Simulation summary

* MnNi3TeSe3 (R3m, rhombohedral): HSE06 calculated band gap E_g 0.00 eV
* Ag3MnF7(0 1 0) slab (Cm, monoclinic), 10.6 Å film: HSE03 calculated band gap E_g 2.05 eV
* CaLaY2In8 (R3m, rhombohedral): PBEsol calculated band gap E_g 0.00 eV
* ScGe2(1 0 0) slab (Cmcm, orthorhombic), 5.8 Å film: optB86b-vdW calculated band gap E_g 0.00 eV [measured: bulk ScGe2 (Cmcm): band gap 0 eV (a metal, no gap)]
* CaMgF4 (I4_1md, tetragonal): HSE06 calculated band gap E_g 8.89 eV
* PtSbAs(0 0 1) slab (P2_13, cubic), 12.4 Å film: r2SCAN calculated band gap E_g 0.16 eV
* Hf2NbC3(10-10) slab (P-3m1, trigonal), 11.1 Å film: HSE06 calculated band gap E_g 0.00 eV
* 9R-BaSiO3: optB86b-vdW calculated band gap E_g 3.68 eV
* Pt7AlGe2 (I4/mmm), (100) surface, 7.9 Å film: HSE06 calculated band gap E_g 0.00 eV
* Ir4CuAl5 (P4/mmm), (110) surface, 4.2 Å film: rev-vdW-DF2 calculated band gap E_g 0.00 eV
* Y2S2Se (Immm, orthorhombic): HSEsol calculated band gap E_g 2.71 eV
* Pb2STe(11-20) slab (R3m, rhombohedral), 10.6 Å film: LDA calculated band gap E_g 0.97 eV
* SnPb7S2Se2Te4 (I4mm, tetragonal): HSE06 calculated band gap E_g 0.25 eV
* Pd2NiTe2 (Ibam), (010) surface, 16.9 Å film: HSE06 calculated band gap E_g 0.00 eV
* Rb2Cu2Mn2TeS3 (C2, monoclinic): LDA (remark: not the ground state) calculated band gap E_g 0.29 eV
* PdNi4 (I4/mmm), (100) surface, 8.9 Å film: HISS calculated band gap E_g 0.00 eV